HSE predicts that NaCu3Se2 in C2/m, No. 12 has a calculated least direct gap of 0.83 eV. HSE gives orthorhombic beryllium silicon nitride a calculated least direct gap of 6.68 eV. HSE gives Tl2PbO4 in Pnma, No. 62 a calculated least direct gap of 2.29 eV, a calculated band gap with spin-orbit coupling of 2.12 eV, a density of 10.95 g/cm³ and an energy above competing phases of 65 meV/atom. HSE gives Sn2Nb2O7 in C2/m, No. 12 a calculated least direct gap of 3.06 eV, a calculated band gap with spin-orbit coupling of 2.84 eV, a density of 5.57 g/cm³ and an energy above competing phases of 98 meV/atom. In the lab, Sn2Nb2O7 (Fd-3m) shows a band gap of 2.3 eV (powder, diffuse reflectance absorption edge). HSEsol predicts that Sr3Ga2O6 in P21/c, No. 14 has a calculated least direct gap of 4.56 eV, a density of 4.50 g/cm³ and an energy above competing phases of 49 meV/atom. r²SCAN+rVV10 gives Ca2Sb in I4/mmm, No. 139 a calculated least direct gap of 0.20 eV. HSE predicts that La2HfSe5 in Pnma has a calculated least direct gap of 1.42 eV. HSE gives Ba2Cu2O3 in C2/m, No. 12 a calculated least direct gap of 3.63 eV and a calculated band gap with spin-orbit coupling of 3.51 eV. HSE gives silicon diselenide in P21/c, No. 14 a calculated least direct gap of 3.09 eV and a calculated band gap with spin-orbit coupling of 3.07 eV. When SiSe2 (phase not stated) is measured, the band gap is 2.4 eV. HSE gives NaBi5Nb4O18 in Cm, No. 8 a calculated least direct gap of 4.14 eV. Experimentally, Na0.5Bi2.5Nb2O9 (alloy, Aurivillius, Cmc21) has an optical gap of 3.46 eV (ceramic, 298 K, Tauc-Lorentz gap, spectroscopic ellipsometry). HSE predicts that Bi2Sn2Se5 in P-3m1 has a calculated least direct gap of 0.41 eV. HSE predicts that CaSiN in P-3m1, No. 164 has a calculated least direct gap of 0.33 eV.